[PW91] ZnP2 (space group P41212) (remark: doubtful: it includes the strain energy of another functional's geometry): E_f = -0.28 eV/atom [experiment: formation enthalpy -101.7 kJ/mol (tetragonal, 298 K)]
[PBEsol] wurtzite boron nitride, neutral point defect N_i, 36-atom supercell: net magnetic moment of the simulation cell (spin only) = 1 μ_B, largest atomic spin magnetic moment = 0.241 μ_B
[MACE-MPA-0 (machine-learned potential)] CoGe2Pt (space group Pmn21): volume per atom = 15.0 Å³/atom
[MEAM (force field)] hcp manganese: volume per atom = 12.5 Å³/atom [experiment: Mn (I-43m): volume 12.20 Å³/atom (diffraction)]
[LDA] ordered Ga0.5Al0.5N(11-20) surface (space group P3m1), 9.5 Å thick: VBM depth below vacuum = 6.16 eV
[GFN1-xTB (tight binding)] diamond-cubic Ge (space group Fd-3m): maximum zone-centre phonon frequency ω_max of the modelled cell = 219.4 cm-1
[revPBE] fluorite-type PtAl2 (space group Fm-3m): E_f = -0.85 eV/atom [experiment: formation enthalpy -252 kJ/mol, or -0.8706 eV/atom (quoted from the de Boer and Pretorius compilations)]
[MACE-MPA-0+D3(BJ) (machine-learned potential)] CdI2-type magnesium bromide (space group P-3m1), neutral point defect Li_i, Br-rich chemical potentials, 27 atoms per supercell, biaxial ε_∥ = -0.5% in (0001): formation enthalpy = -0.76 eV
[PBEsol] Sc4AlN5 (space group I4/m), (110) surface, 14.7 Å film: theoretical minimum direct band gap = 0.607 eV
[PBEsol] AuCuSn2(10-10) surface (space group P-3m1), 11.0 Å thick: average nearest-neighbor distance ⟨d_NN⟩ = 2.643 Å, distance between the top and bottom atomic planes of the slab = 9.398 Å, smallest interatomic separation = 2.612 Å
[LDA] lacunar spinel GaSe8Ta4, neutral point defect V_Se (4-fold site), 26-atom simulation cell, with respect to the elemental phases (remark: doubtful: it includes the strain energy of another functional's geometry): formation enthalpy = 3.20 eV
[PBE] Ge5Si (space group P21), point defect Mn_Si, substituted fraction x = 1/4 (remark: doubtful: it includes the strain energy of another functional's geometry): substitutional energy = 1.49 eV
[LDA] ordered W0.5Mo0.5O3 (space group Pmn21), 2D sheet, 2 ML: VBM depth below vacuum = 8.72 eV
[HSEsol] carbon (C), point defect N_C in a sheet, 3.12% N substitution: theoretical E_LUMO − E_HOMO = 0.000 eV
[r²SCAN] rock-salt tin(II) telluride, neutral point defect V_Te, 32-atom supercell: mean outward NN displacement Δr around the defect = -0.221 Å, largest host-atom relaxation distance = 0.643 Å
[optB88-vdW] Ti2TaNbAl12 (space group Pmmm), neutral Al vacancy (site 6 of 6), 32-atom cell: DOS within ~0.4 eV of E_F = 0.459 states/eV per atom
[PBE+D3(BJ)] CdMoO6Te (space group P-421m), 2D sheet, 2 ML: conduction band minimum below the vacuum level = 4.89 eV
[HSE06@PBE] 3R-tungsten disulfide, 2D sheet, layer count 1: theoretical E_g = 2.35 eV [experiment: WS2 (R3m): optical gap 2.12 eV (nanostructure, 1 layer, 12 K, reflection contrast)]
[PBEsol] Fe4GeO8Zn (space group F-43m) (remark: doubtful): DOS within ~0.4 eV of E_F = 0.493 states/eV per atom, electron spin polarization in an energy window around E_F = -56.74 %, ΔH_mix relative to GeFe2O4 (Fd-3m) and ZnFe2O4 (Fd-3m) = -12.60 meV/atom
[LDA] A15 GeMo3 (space group Pm-3n), neutral point defect V_Ge, 32-site supercell, μ_Mo at the Mo-rich limit: formation enthalpy = 2.25 eV
[LDA] SnPtSSe3 (space group Pm), sheet, 1 layer (remark: doubtful): VBM depth below vacuum = 5.53 eV
[PET-OMat-S (machine-learned potential)] NbSi8TaW2 (space group Cmm2): volume per atom = 14.2 Å³/atom
[PBE] MoReSe4 (space group Cm), 2D sheet, layer count 1: work function φ = 4.26 eV
[PBEsol] Al2GeO7Si(010) surface (space group Cm), 3.9 Å thick: surface energy = 2.18 J/m2
[PBE] CaGa2Pb2Zr(010) surface (space group Amm2), 8.7 Å thick: average nearest-neighbor distance ⟨d_NN⟩ = 2.899 Å, distance between the top and bottom atomic planes of the slab = 7.905 Å, smallest interatomic separation = 2.637 Å
[r2SCAN+D3(BJ)] BiSb3Te6 (space group Cm), neutral point defect V_Sb (site 3 of 3), 30-atom supercell: mean outward NN displacement Δr around the defect = 0.040 Å, largest host-atom relaxation distance = 0.759 Å
[PBEsol] Al5InN6 (space group Cm): volume per atom = 11.2 Å³/atom
[HSE06] CdHgSSe (space group P3m1), neutral point defect V_Cd, 36-atom supercell (remark: doubtful): net magnetic moment of the simulation cell (spin only) = 2 μ_B
[PBEsol] AlCo4LiSe8 (space group F-43m), neutral point defect Li_Co, 28-atom simulation cell, with respect to the elemental phases: formation enthalpy = -0.05 eV
[LDA] AgAu2Sn (space group Cmcm): DOS within ~0.2 eV of E_F = 0.300 states/eV per atom
[HSE06@PBE] ordered Ge0.5Si0.5O2(100) surface (space group Pmn21), 5.6 Å thick: conduction band minimum below the vacuum level = 4.63 eV
[PBEsol] FeGe2PdSr(100) surface (space group I-4m2), 8.5 Å thick: work function φ = 3.90 eV